Calculated properties

Task: estimate the PET-OMAD-S (machine-learned potential) result for CdZn2Se3 [P3m1, #156].
Answer: volume 24.2 Å³/atom

Q: What does HSE give for Sc3Te2S2 [C2/m, #12]?
A: The volume is 23.6 Å³/atom.

Task: estimate the TM result for LuOs2Al2B [P4/mmm, #123].
Answer: volume 15.4 Å³/atom

Q: What does HSE12 give for Hf5NbPd2 [I4/mmm, #139] (remark: doubtful: it relaxed to a cell whose proportions differ from the given one's by over 8%)?
A: The volume is 19.8 Å³/atom.

Q: What does GGA-PBEsol give for Ti6Ga2N [I4/mmm]?
A: The volume is 14.5 Å³/atom.

Q: What does r2SCAN+rVV10 give for WMo2CoRu [Fmm2, #42]?
A: The volume is 14.2 Å³/atom.

Task: estimate the HSE result for C15 NbCo2 [Fd-3m, #227] (+3% biaxial strain in the (001) plane).
Answer: volume 12.7 Å³/atom
Experimentally, unstrained NbCo2 (Fd-3m) has a volume of 12.95 Å³/atom (diffraction).

Task: estimate the GGA-PBEsol result for Zr2TiFe3 [R-3m, #166].
Answer: volume 14.6 Å³/atom

Task: estimate the HSEsol result for LiGaSeS [I212121, #24] (-1.5% biaxial strain in the (001) plane).
Answer: volume 20.8 Å³/atom

Task: estimate the PET-OMAD-S (machine-learned potential) result for alpha-Tl.
Answer: volume 28.5 Å³/atom
Experimentally, it has a volume of 28.57 Å³/atom (297 K, diffraction).

Q: What does GGA-PBEsol give for YNiGa [P-6m2]?
A: The volume is 18.1 Å³/atom.

Task: estimate the PET-OMAD-S+D3(BJ) (machine-learned potential) result for SiBr4 [I-42m, #121] (at 1 GPa).
Answer: volume 28.1 Å³/atom
Experiment gives SiBr4 (P21/c) at ambient pressure a volume of 33.91 Å³/atom (147 K, diffraction).